First-principles data

[GGA-PBEsol] MgAg2Zn3 (P6/mmm, No. 191) (remark: without LO-TO splitting): top optical phonon = 269 cm-1
[GGA-PBEsol] In2Te (R-3m, No. 166), at 4 GPa (remark: without LO-TO splitting): top optical phonon = 148 cm-1
[r²SCAN] monoclinic digallium trisulfide, at 2 GPa (remark: without LO-TO splitting): top optical phonon = 411 cm-1; vs experiment: Ga2S3 (Cc) at ambient pressure: highest zone-centre phonon = 407 cm⁻¹ (powder, Raman scattering)
[r²SCAN] cadmium aluminum sulfide (I-4, No. 82), constrained to the CdAl2Se4 lattice (remark: without LO-TO splitting): top optical phonon = 399 cm-1; vs experiment: CdAl2S4 (I-4): highest zone-centre phonon = 447 cm⁻¹ (at room temperature, by Raman scattering, on a single crystal)
[PET-OMAD-S (machine-learned potential)] Ba2SrCaS4 (P2/m, No. 10) (remark: without LO-TO splitting): top optical phonon = 250 cm-1
[MACE-MPA-0 (machine-learned potential)] RbSe3Br (R3m, No. 160) (remark: without LO-TO splitting): top optical phonon = 291 cm-1
[PET-OMAD-S (machine-learned potential)] Ag2HgGeSSe3 (Cm), +0.5% biaxial strain in the (001) plane (remark: without LO-TO splitting): top optical phonon = 335 cm-1
[PET-OMat-S (machine-learned potential)] BaCa2Mg (Fm-3m, No. 225) (remark: without LO-TO splitting): top optical phonon = 137 cm-1
[r2SCAN+D3(BJ)-ATM] moganite (SiO2) (C2/c), +1% biaxial strain in the (010) plane (remark: without LO-TO splitting): top optical phonon = 1202 cm-1; vs experiment: unstrained SiO2 (P42/mnm): highest zone-centre phonon = 966.2 cm⁻¹ (Raman)
[r²SCAN] Ti2SnN (R-3m, No. 166), constrained to the Ti2GeN lattice (remark: without LO-TO splitting): top optical phonon = 659 cm-1
[r²SCAN] BaSnS2 (P2_1/m, No. 11) (remark: without LO-TO splitting): top optical phonon = 243 cm-1
[PET-OMAD-S (machine-learned potential)] InGa6As7 (R3m) (remark: without LO-TO splitting): top optical phonon = 265 cm-1
[HISS] NiPd3In2 (P-3m1) (remark: without LO-TO splitting): top optical phonon = 199 cm-1
[HSE] LaLuPt2 (Amm2, No. 38) (remark: without LO-TO splitting): top optical phonon = 135 cm-1
[r²SCAN] Ag2HgGeSe2Te2 (Fmm2, No. 42), -1.5% [100] uniaxial strain (remark: without LO-TO splitting): top optical phonon = 244 cm-1
[HSE] MgZn3Se3Te (P3m1, No. 156), under biaxial strain of -1% in the (11-20) plane (remark: without LO-TO splitting): top optical phonon = 308 cm-1
[GGA-PBEsol] Al2TeSe4 (I4/m, No. 87), -1% [110] uniaxial strain (remark: without LO-TO splitting): top optical phonon = 402 cm-1
[r²SCAN] BaCdS2O8 (R-3, No. 148), constrained to the BaMgS2O8 lattice (remark: without LO-TO splitting): top optical phonon = 1177 cm-1
[GGA-PBEsol] Heusler TaCo2Ga, -3.6% biaxial strain parallel to (001), zero out-of-plane strain (remark: without LO-TO splitting): top optical phonon = 256 cm-1
[PET-OMAD-S (machine-learned potential)] Ca2MgTe3 (P-3m1, No. 164) (remark: without LO-TO splitting): top optical phonon = 250 cm-1
[PET-OMat-S (machine-learned potential)] ZrTa2Mo (P4/mmm, No. 123) (remark: without LO-TO splitting): top optical phonon = 203 cm-1
[r²SCAN] NbAuAl (P-6m2, No. 187), constrained to the HfAuAl lattice (remark: without LO-TO splitting): top optical phonon = 317 cm-1
[r2SCAN+rVV10] WTlOBr4 (C2/m), +1.6% biaxial strain in the (100) plane, other dimensions held (remark: without LO-TO splitting): top optical phonon = 383 cm-1
[SevenNet-0 (machine-learned potential)] potassium hexafluororuthenate(V) (P312, No. 149) (remark: without LO-TO splitting): top optical phonon = 619 cm-1
[GGA-PBEsol] ScCu4Cd (F-43m, No. 216), under biaxial strain of +2.4% in the (110) plane (remark: without LO-TO splitting): top optical phonon = 299 cm-1
[GGA-PBEsol] MgHg3O4 (Cmcm) (remark: without LO-TO splitting): top optical phonon = 569 cm-1
[GGA-PBEsol] Ag2Al2Se2TeS (P1, No. 1), at 2 GPa (remark: without LO-TO splitting): top optical phonon = 420 cm-1
[HSE] V5Al (Cmmm, No. 65), at 20 GPa (remark: without LO-TO splitting): top optical phonon = 446 cm-1
[PET-OMAD-S (machine-learned potential)] Sn3Si5GeC3 (Cm, No. 8) (remark: without LO-TO splitting): top optical phonon = 719 cm-1
[r²SCAN] molybdenum mononitride (P6_3/mmc, No. 194), under biaxial strain of +2.4% in the (11-20) plane (remark: without LO-TO splitting): top optical phonon = 559 cm-1
[GGA-PBEsol] ScAl3N4 (P3m1, No. 156), under biaxial strain of +0.5% in the (0001) plane (remark: without LO-TO splitting): top optical phonon = 790 cm-1
[GGA-PBEsol] W5GeSi4 (P4/mmm) (remark: without LO-TO splitting): top optical phonon = 287 cm-1